Simulation summary

compound & symmetry & case & expt. & theory & remark & calculated E$_{gap}$ [eV] \\
\hline
L12 MgAg$_{3}$ & Pm$\bar{3}$m & (111) slab, 4.7 Å thick layer & - & revPBE & - & 0.0 \\
Cd2P3I & C2/c & (001) surface, 7.4 Å film & bulk Cd2P3I (C2/c): band gap 1.74 eV (powder) & PBEsol & doubtful: a missing or small moment may come from starting with too little spin, or none & 0.3 \\
NaBiO$_{2}$ & C2/c & (001) slab, 4.8 Å thick layer & - & HSE06@PBE & - & 3.6 \\
Au$_{2}$InSn & Pmn2$_{1}$ & (100) slab, 6.1 Å thick layer & - & r2SCAN & - & 0.0 \\
SrNiO$_{2}$ & Cmcm & (001) slab, 7.4 Å thick layer & - & PBEsol & - & 0.2 \\
ScAlN2 & P-4m2 & - & - & GW (G₀W₀@PBE) & - & 3.1 \\
Ti2NP & R-3m & - & - & LDA & - & 0.0 \\
ZnGeFe$_{4}$O$_{8}$ & F$\bar{4}$3m & - & - & PW91 & - & 0.0 \\
2H-SiC & - & (10$\bar{1}$0) slab, 16.1 Å layer with hydrogen surface passivation & bulk SiC (2H, P63mc): band gap 3.2 eV & PBE+D3(BJ) & - & 2.5 \\
P$_{2}$Se$_{3}$ & P2$_{1}$/c & free-standing 2D crystal, 2 monolayers & - & HSE06 & - & 2.4 \\
CuCrSe$_{2}$ & R3m & (11$\bar{2}$0) slab, 3.6 Å thick layer & - & LDA & - & 0.0 \\
SrHg & - & (110) film, about 8 Å thick, with Ba for the outermost Sr & - & PBE+D3(BJ) & - & 0.0 \\
YAl2N3 & P-3m1 & (10-10) surface, 5.4 Å film & - & BLYP & - & 0.0 \\
ordered Sn$_{0.5}$Ge$_{0.5}$S & Pmc2$_{1}$ & free-standing 2D crystal, 4 monolayers & - & PBE0@PBE & - & 1.3 \\
PtCoCu2Al4 & Pmm2 & - & - & WC & - & 0.0 \\
Ta$_{2}$WMo$_{2}$ & C2/m & (100) slab, 13.1 Å thick layer & - & PBEsol & - & 0.0 \\
KNaTaNbO$_{6}$ & Pmmm & - & - & HSE06@PBE & - & 3.7 \\
TiCu & P4/mmm & (110) surface, 5.6 Å film & - & PBEsol & - & 0.0 \\
SnBiSbTe4 & R3m & sheet, 1 layer & - & rev-vdW-DF2 & - & 0.7 \\
rutile TiO$_{2}$ & - & - & band gap 3.05 eV (rutile, 298 K) & PW91 & - & 1.9 \\
ordered Hf$_{0.5}$Zr$_{0.5}$O$_{2}$ & P$\bar{4}$m2 & - & - & r2SCAN & - & 4.8 \\
BaAu$_{2}$PbO$_{4}$ & C2/m & - & - & PW91 & - & 0.0 \\
InAlO$_{3}$ & Cm & - & - & PBE & - & 1.8 \\
RuIr & Pmmn & - & - & PBE & - & 0.0 \\